Simulation summary

compound	symmetry	observed	theory	remark	computed band gap Eg [eV]
Bi12FO27PdTa3	P1	-	HSE06	-	1.9
BaO4Ti	P4bm	-	HSE06	-	4.3
Br32Li8RuSn11	P1	-	HSEsol	-	2.7
GdAs23Te12Se24	Cm	-	HSE06	-	1.1
Al13O22Rb5	R3	-	r2SCAN+rVV10	-	3.7
As2RaSn	I4/mcm	-	HSE06 with spin-orbit coupling	-	0.1
Al4SnTe4	I-4	-	r2SCAN	-	1.9
GaN3Sr3	P6_3/m	-	r2SCAN	-	0.9
S8SiTh3	I-42m	-	HSE06	-	2.9
Pt	Pm-3n	Pt (Fm-3m): band gap = 0 eV (a metal, no gap)	r2SCAN	-	0.0
O2Rb2	Immm	-	HSE06	-	3.4
C2NbTa	P6_3/mmc	-	PBEsol	-	0.0
CaDyRbSe3	P2_1/m	-	r2SCAN	4f levels left out	2.3
Ca8Ga12O27	Cmm2	-	HSE06	-	4.2
Al3CaO16Si5Tl	P-1	-	HSE06	-	5.8
BaZnO2	P3121	-	HSE06	-	3.9
N2NaTa	Pmmn	-	r2SCAN+rVV10	-	1.6
RbTl3Cr2V2Cl10F2	P1	-	HSE06	-	3.0
MoN2Zn	P6_3/mmc	-	HSE06	-	1.0
rutile-type O2Zr	P4_2/mnm	O2Zr (phase not stated): band gap = 5.8 eV (gate oxide)	HSE06	-	5.2
Bi2MoO6	P-42_1m	Bi2MoO6 (Pca21): band gap = 2.7 eV (direct, approximate)	HSE06	-	2.8
Cd3Cl16Zn7	P2_1/m	-	r2SCAN+rVV10	-	2.3
As5In6KTe2	P-4m2	-	r2SCAN	-	0.2
Ga3InO6	Cm	In0.5Ga1.5O3 (alloy, monoclinic beta-Ga2O3 type (dominant), C2/m): band gap = 4.55 eV (film)	HSE06	-	3.4